Computed values

| formula | space group | lab value | method | result |
|---|---|---|---|---|
| PdV6Si | Pm-3 | - | r²SCAN | ρ 6.881 g/cc; average nearest-neighbor distance 2.405 Å; unit-cell edge length a 4.736 Å; average nearest-neighbor distance at the 12-coordinate Pd site 2.657 Å |
| SiAsH | R3m | - | r2SCAN+D3(BJ) | ρ 3.007 g/cc; average nearest-neighbor distance 1.775 Å; unit-cell edge length a 3.658 Å; average nearest-neighbor distance at the 3-coordinate As site 2.359 Å |
| Cu2ScLuO4 | P-3m1 | - | r²SCAN | ρ 6.273 g/cc; average nearest-neighbor distance 1.906 Å; unit-cell edge length a 3.324 Å; lattice constant c 11.37 Å; average nearest-neighbor distance at the 6-coordinate Lu site 2.202 Å |
| ZnMnSr2O2Te2 | Cm | - | r²SCAN | ρ 5.083 g/cc; average nearest-neighbor distance 2.242 Å; unit-cell edge length a 7.287 Å; lattice constant b 4.212 Å; lattice constant c 12.40 Å; interaxial angle β in the conventional cell 90.09 degrees |
| GaEr2La | P4/mmm | - | PBEsol | ρ 8.191 g/cc; average nearest-neighbor distance 3.157 Å; unit-cell edge length a 3.517 Å; lattice constant c 8.900 Å; average nearest-neighbor distance at the 12-coordinate Ga site 3.197 Å |
| antiperovskite Sr3SnO | Pm-3m | density = 4.78 g/cm³ (perovskite type), a = 5.137 Å (300 K, synchrotron powder XRD) | r²SCAN | ρ 4.842 g/cc; average nearest-neighbor distance 2.787 Å; unit-cell edge length a 5.147 Å; average distance between Sr and its 2 nearest neighbours 2.574 Å |
| AlPd2Mg | Fm-3m | - | r²SCAN | ρ 7.411 g/cc; average nearest-neighbor distance 2.679 Å; unit-cell edge length a 6.186 Å; average nearest-neighbor distance at the 8-coordinate Al site 2.679 Å |
| Cd3HgSeTe3 | R3m | - | r²SCAN | ρ 6.144 g/cc; average nearest-neighbor distance 2.771 Å; unit-cell edge length a 4.576 Å; lattice constant c 44.69 Å; average nearest-neighbor distance at the 4-coordinate Hg site 2.775 Å |
| Mo3ZrC2N2 | Pmmm | - | r²SCAN | ρ 8.344 g/cc; average nearest-neighbor distance 2.176 Å; unit-cell edge length a 3.104 Å; lattice constant b 4.478 Å; lattice constant c 6.173 Å; average nearest-neighbor distance at the 6-coordinate Mo site 2.199 Å |
| LaLiS2 | I41/amd | - | HSE06 | ρ 3.666 g/cc; average nearest-neighbor distance 2.849 Å; unit-cell edge length a 5.696 Å; lattice constant c 11.72 Å; average nearest-neighbor distance at the 6-coordinate La site 2.858 Å |
| Zn3CdMgS5 | R3m | - | HSE06 | ρ 3.801 g/cc; average nearest-neighbor distance 2.382 Å; unit-cell edge length a 3.925 Å; lattice constant c 48.45 Å; average nearest-neighbor distance at the 4-coordinate S site 2.412 Å |
| Mo2W2Te5Se3 | Pm | - | r2SCAN+rVV10 | ρ 8.285 g/cc; average nearest-neighbor distance 2.610 Å; unit-cell edge length a 5.963 Å; lattice constant b 3.452 Å; lattice constant c 13.97 Å; interaxial angle β in the conventional cell 91.16 degrees |